Computed values

HSE06 hybrid DFT predicts that tetragonal O3PdZn2 (P42/mmc) has a calculated least direct gap of 1.45 eV.
r2SCAN meta-GGA predicts that orthorhombic Na2O7W2 (Cmce) (remark: without LO-TO splitting) has a top optical phonon of 985 cm⁻¹.
r2SCAN+rVV10 predicts that ruarsite (AsRuS) has a calculated band gap of 1.03 eV. Measurements on it find an optical gap of 1.2 eV (arsenopyrite type, 298 K, approximate, diffuse reflectance).
r2SCAN meta-GGA predicts that orthorhombic Al4Ni (Imma) has a density of 3.61 g/cm³, an energy above competing phases of 29 meV/atom, a cohesive energy of 4.10 eV/atom and a states at Fermi level of 0.25 per eV per atom.
rev-vdW-DF2 gives rhombohedral Li3Pd2 (R-3m) a net moment of 0.00 μB per atom.
r2SCAN+rVV10 predicts that Cd2ZnSe3 (Imm2) has a density of 5.56 g/cm³, an energy above competing phases of 8 meV/atom and a cohesive energy of 2.83 eV/atom.
r2SCAN meta-GGA gives orthorhombic AsCu2S4Tl (Ama2) (temperature: 300) a lattice thermal conductivity along c at 300 K by the Boltzmann equation in r2SCAN of 0.54 W/(m K).
r2SCAN+U gives orthorhombic O5SrV2 (Pmmn) a shear modulus of 46 GPa and a Young's modulus of 113 GPa.
r2SCAN+D4 predicts that trigonal Ag2Li2Te4Y (P-3m1) has a bulk modulus of 35 GPa.
HSE06 hybrid DFT predicts that LiGaO2 (I-42d) has a calculated band gap of 5.07 eV. In experiments on LiGaO2 (Pna21), the band gap is 5.2 eV.
r2SCAN meta-GGA predicts that π-SeSn has a volume of 28.9 Å³ per atom. In experiments on SeSn (Fm-3m), the volume is 27.27 Å³/atom (diffraction).
r2SCAN meta-GGA gives rhombohedral SnTe3Zr (R-3) a lattice thermal conductivity along a at 300 K by the Boltzmann equation in r2SCAN of 0.64 W/(m K), a lattice thermal conductivity along b at 300 K by the Boltzmann equation in r2SCAN of 0.64 W/(m K), a lattice thermal conductivity along c at 300 K by the Boltzmann equation in r2SCAN of 0.63 W/(m K), a free path beyond which half of the heat is carried at 300 K by the Boltzmann equation in r2SCAN of 8.2 nm, a mean lattice thermal conductivity with one isotope of each element at 300 K by the Boltzmann equation in r2SCAN of 0.64 W/(m K) and a share of the heat-carrying phonons' scattering that is by four-phonon collisions at 300 K by the Boltzmann equation in r2SCAN of 14.9 %.
r2SCAN+rVV10 predicts that SrPbSe2 (R-3m) has a net moment of 0.00 μB per atom.
r2SCAN+rVV10 gives LiGe3As3 (C2/m) a bulk modulus of 28 GPa.
r2SCAN meta-GGA gives cubic C3OZr4 (Pm-3m) a volume of 12.8 Å³ per atom.
r2SCANh predicts that rhombohedral ordered Sn0.75Ge0.25S (R3) (remark: without LO-TO splitting) has a top optical phonon of 309 cm⁻¹.